hybrid DFT (HSE06) run on GaTe, two-dimensional structure, +0.8% biaxial strain in its plane finished: calculated smallest direct gap = 2.200 eV
DFT (PBE) run on BiSbSTe2, two-dimensional structure (remark: doubtful) finished: VBM depth below vacuum = 5.02 eV
DFT (PBEsol) run on Hf2TiNb3N6 (P3m1), +3% uniaxial strain along [11-20], other dimensions held finished: calculated band-gap energy = 0.00 eV
MACE-MPA-0 (machine-learned potential) run on FeMn3Si4 (R3, #146) finished: volume per atom = 11.6 Å³/atom
PBE0@PBE run on Li5AuCl6 (R3, #146), +1.2% uniaxial strain along [0001] finished: calculated smallest direct gap = 4.793 eV
DFT (PBE) run on TaCu (R-3m) finished: DOS near EF (about ±0.2 eV) = 0.770 states/eV per atom, ⟨vF⟩ = 5.314 10⁵ m/s, ΔE relative to P63/mmc = -340.8 meV/atom
optB88-vdW run on ordered Sn0.8Si0.2Se2 (P-3m1, #164) (remark: without LO-TO splitting) finished: ω_max(Γ) = 388 cm-1
DFT (r2SCAN) run on Zn6WTi (P4/mmm, #123) finished: DOS near EF (about ±0.2 eV) = 0.324 states/eV per atom
DFT (PBEsol) run on TaWCN (R3m) finished: theoretical density = 15.24 g cm⁻³, average distance from each atom to its closest neighbor = 2.134 Å, a-axis length = 3.115 Å, cell length c = 15.20 Å, mean bond length between the W site and its 6 nearest neighbours = 2.219 Å
DFT (PBEsol) run on MoVTe4, two-dimensional structure finished: calculated band-gap energy = 0.00 eV
PET-MAD-S 1.6 (machine-learned potential) run on ordered Ge0.5Sn0.5PbC (Imm2, #44) finished: compression modulus = 71 GPa
DFT (PBEsol) run on GeSnO4 (Cmmm), -1.5% uniaxial strain along [010] (remark: without LO-TO splitting) finished: ω_max(Γ) = 794 cm-1
DFT (PBEsol) run on MoP (P-6m2), at 2.5 GPa finished: volume per atom = 14.0 Å³/atom [measured: MoP (P-6m2) at ambient pressure: volume 14.35 Å³/atom (diffraction)]
DFT (PBE) run on Zr5FeSb3 (P63/mcm) finished: net spin moment = 0.16 Bohr magnetons per atom
r2SCAN+rVV10 run on GeSc2Se2Te2 (R3m, #160) finished: DOS near EF (about ±0.2 eV) = 0.607 states/eV per atom
DFT (PBE) run on Ge2SbGaTe5 (P3m1, #156), P3m1 order with 40% unlike pairs finished: calculated band-gap energy = 0.00 eV